| Compound | Symmetry | System | Theory | Remark | Calculated E_gap [eV] | experiment |
|---|---|---|---|---|---|---|
| B2NP | R3m | (11-20) surface, 7.3 Å film | PBEsol | doubtful: the gap is so narrow that the bands may be crossed or inverted | 0.14 | - |
| HgZnSSe (11-20) surface | P3m1 | 8.0 Å film | HSEsol | - | 2.13 | - |
| PZT 50/50 | R3m | - | r²SCAN0 | - | 5.13 | - |
| Sb2Se2Te | R3m | two-dimensional (2D) nanosheet, 3 layers | PBE0@PBE | - | 0.61 | - |
| ScGaAl2O6 | Cm | - | mBJ | - | 5.64 | - |
| Ga2NAs (11-20) surface | P3m1 | 5.4 Å film | PBE+D3(BJ) | - | 0.52 | - |
| GaBO2S | Ima2 | - | HSE06@PBE | - | 2.68 | - |
| wolframite InTaO4 | P2/c | (010) surface, 11.6 Å film | r2SCAN | - | 3.72 | - |
| Ruddlesden-Popper Ba2PbO4 | I4/mmm | - | r2SCAN | - | 1.71 | band gap 1.7 eV (tetragonal, powder) |
| InGaAlP3 | P3m1 | - | HSE06@PBE | - | 1.78 | - |
| HfSnO4 | I41/amd | - | PBE | - | 2.45 | - |
| BiGaO3 | C2/m | - | HSE06@PBE | - | 2.69 | - |
| GeSi2N4 | P21/m | - | PBE | - | 3.58 | - |
| cerium nickel borocarbide (100) surface | I4/mmm | 3.6 Å film | PBEsol | - | 0.00 | bulk CeNi2B2C (I4/mmm): band gap 0 eV (a metal, no gap) |
| zincblende copper(I) chloride | - | - | HSE06 | - | 2.46 | band gap 3.4 eV |
| TiSn2SiO8 | C2/m | - | optB88-vdW | - | 1.62 | - |